Simulation summary

HfSiS (space group P4/nmm) by r2SCAN+rVV10 => ΔHf -1.30 eV/atom
(101) AcZnSi surface (space group I4₁md) by DFT (r2SCAN) => surface energy 1.11 J/m^2
CaRu₂GeN (space group Cmcm) by DFT (r2SCAN) => mass density 7.08 g/cm³, energy above the convex hull of competing phases -2 meV atom⁻¹, cohesive energy Ec 5.21 eV/atom, total density of states (TDOS) at EF 0.51 per eV per atom
(0001) GaAlS₃ surface (space group R3̄m) by r2SCAN+rVV10 => VBM depth below vacuum (semi-local functional) 7.50 eV, electron affinity χ from a semilocal functional 5.43 eV
BaDyCuTe₃ (space group Cmcm) by r2SCAN+rVV10 => mass density 6.72 g/cm³, energy above the convex hull of competing phases -37 meV atom⁻¹
Tl₂Sn₂TeS₂ (space group R3̄m) by HSE06+D3 => total magnetic moment per atom 0.00 μB/atom
Bi-doped Si(001) with −2% applied strain in Cl ambient (Δμ_Cl = −0.42 eV) by our DFT code (LDA) => surface energy (E_surf) 0.772 J/m^2, clearing chemical potential -0.995 eV, average surface stress f 0.578 N/m, distance to the nearest phase transition 0.58 eV, ΔE_seg -1.90 eV
LuOF (space group R-3m) by r2SCAN+D4 => total magnetic moment per atom 0.00 μB/atom
theta-CuAl₂ (space group I4/mcm) by DFT (r2SCAN) => modulus of rigidity (G) 44 GPa, elastic modulus 116 GPa; vs observed: shear modulus = 41.4 GPa (4.2 K, ultrasonic pulse-echo), Young's modulus = 109.9 GPa (theta phase, 4.2 K, pulse-echo-overlap ultrasound)
PtGeAs (space group Pbca) by r2SCAN+rVV10 => ΔHf -0.47 eV/atom
ZnGa2S4 (space group P21/m) by r2SCAN+rVV10 => cell volume per atom 20.0 Å³ per atom
hcp Tc (space group P63/mmc), (10-11) surface by DFT-PBE => surface energy 2.81 J/m^2
KNaO2 (space group P63/mmc) by DFT (r2SCAN) => mass density 2.56 g/cm³, energy above the convex hull of competing phases 5 meV atom⁻¹, cohesive energy Ec 3.09 eV/atom
ScAlCO (space group R3̄m) by hybrid DFT (HSE06) => computed direct gap Eg^dir 0.77 eV
AcGaGe (space group P6/mmm), (10-12) surface by DFT (r2SCAN) => E_vac − EF 3.54 eV
(102) LaMg₂Si₂ surface (space group P4/mmm) by DFT (r2SCAN) => surface energy 1.19 J/m^2
lithium-doped ZnTe with a dopant concentration of 10^18.5 cm⁻³, annealed at 500 °C after growth at 1000 °C, an anion share of 1 and a hydrogen partial pressure of 10^−1 bar by VASP (PBEsol with hybrid band edges) => log₁₀(p/cm⁻³) 18.31, log10 of the solubility limit in cm⁻³ 21.08, thermodynamic supersaturation -0.579 eV
WC (space group Fm3̄m) by DFT (r2SCAN) => ΔHf 0.32 eV/atom; vs observed: WC (P-6m2): formation enthalpy = -37.7 kJ/mol (298 K)
HfSi3 (space group Cmcm) by DFT-PBEsol => computed band gap 0.00 eV
KNaS (space group Pnma) by r2SCAN+rVV10 => ΔHf -1.31 eV/atom
(001) SmCo₂P₂ surface (space group I4/mmm) by RPBE => adsorption energy of CH₃ calculated with the RPBE functional 0.26 eV, ΔE_C (RPBE) 3.11 eV, ΔE(*C) − ΔE(*CH₃) (GGA-RPBE) 2.85 eV
TlSnCl3 (space group Pnma) by r2SCAN+rVV10 => total magnetic moment per atom 0.00 μB/atom
NaYPo₂ (space group R3̄m) by hybrid DFT (HSE06) => computed band gap 1.54 eV
CaHg2F6 (space group I4/mmm) by r2SCAN+rVV10 => total magnetic moment per atom 0.00 μB/atom
AuSe (space group P2/m) by r2SCAN+D4 => ΔHf -0.07 eV/atom; vs observed: AuSe (monoclinic, C2/m): formation enthalpy = -7.9 kJ/mol (298 K)
Na₂Pt₂O₃ (space group P4₁2₁2) by DFT (r2SCAN) => total magnetic moment per atom 0.00 μB/atom
ScCu₂GeSi (space group P4/nmm), compare: mixture by LDA against the same mixture => formation energy with respect to competing phases (LDA) 27 meV atom⁻¹
RbLi3Nb4O8 (space group P-3m1) by DFT (r2SCAN) => mass density 5.99 g/cm³, cohesive energy Ec 5.86 eV/atom
HfO2: monoclinic HfO2 with 3 C and 1 Ti added, and 1 Hf and 1 O removed, in charge state +2, structure 7afe04 by our DFT code (PBEsol) => ΔE vs. initial structure -2.27 eV
Na2Cu4S3 (space group C2/m) by hybrid DFT (HSE06) => computed direct gap Eg^dir 0.78 eV
(101̄) SrPtP surface (space group P2₁/c) by DFT (r2SCAN) => E_vac − EF 3.12 eV
33.5 nm of Si with 3×10²⁰ cm⁻³ As on 5×10¹⁸ cm⁻³ B, after 0.005 s at 1250 °C with 5 times the interstitials by VASP (r2SCAN) with the Fermi model => drive-in distance 8.60 nm, sheet resistance Rs 170 Ω/sq, profile abruptness at Xj 1.74 nm/decade, activated dopant concentration at the surface 22.2 10¹⁹ cm⁻³